formula & space group & case & experiment & functional & remark & result \\
\hline
Zn6Te5Se & C2/m, no. 12 & - & - & r2SCAN meta-GGA & - & mean distance d_avg of the 6 nearest atoms from the Zn site 2.837 Å \\
PdPt & Amm2, no. 38 & cell parameters taken from NiPt & - & optPBE-vdW & - & density of electronic states g(E) within roughly 0.2 eV on either side of the Fermi level 1.763 states/eV per atom \\
PbS3 & P2_1/m, no. 11 & under 1.5 GPa pressure & - & GW (G0W0 from HSE06) & doubtful & calculated smallest direct gap 0.801 eV; median optical transition energy 2.823 eV \\
NbRu2Ni & P4/mmm, no. 123 & - & - & r2SCAN meta-GGA & - & volume per atom 13.7 Å³/atom \\
Mn6ZnSnN2 & P4/mmm, no. 123 & under uniaxial strain of +1% in the [100] direction & - & PBEsol+DMFT & - & largest long-lived d-shell local moment in the paramagnetic state 3.153 μ_B; largest instantaneous d-shell magnetic moment 3.405 μ_B \\
Bi2PS & R-3m, no. 166 & cell parameters taken from Bi2AsS & - & r2SCAN meta-GGA & - & Fermi-surface average of v_F 7.990 10⁵ m/s \\
HfTi2Se6 & C2/m, no. 12 & -0.8% biaxial strain parallel to (001) & - & r2SCAN meta-GGA & - & volume per atom 24.1 Å³/atom \\
Ga7AlS8 & P3m1, no. 156 & - & - & rSCAN & doubtful: it includes the strain energy of another functional's geometry & E_form -0.82 eV atom⁻¹ \\
Hf2MnNi3 & R-3m, no. 166 & AFM ↑↑↓↓ & - & SCAN+rVV10 & doubtful & E − E(FM start) 138.8 meV per Mn atom \\
Fe2Ni & P-3m1, no. 164 & -1% biaxial strain parallel to (11-20) & - & DFT-LDA & - & magnetization M 1.59 μB/atom \\
Au2Cu & Cmmm, no. 65 & - & - & optB88-vdW & - & calculated energy band gap 0.00 eV \\
Y2Si2O7 & P21/m & +1% biaxial strain in the (010) plane, other dimensions held & - & DFT (PBEsol) & - & elastic strain energy 1.561 meV atom⁻¹; average in-plane stress (tensile positive) 2.341 GPa \\
Ti2VCr2N5 & R3m, no. 160 & - & - & DFT (PBEsol) & - & spin polarisation near the Fermi level -6.09 %; maximum atom-resolved spin moment 2.221 μ_B \\
fcc titanium & - & - & Ti (P63/mmc): volume = 17.66 Å³/atom (diffraction) & MS2 & - & volume per atom 17.1 Å³/atom \\
Mg4CdBeS6 & P2/m, no. 10 & - & - & HSE06 hybrid DFT & - & calculated energy band gap 2.81 eV \\
Ag3Cd2AsO6 & C2/m, no. 12 & - & - & HSE06 hybrid DFT & - & volume per atom 14.1 Å³/atom \\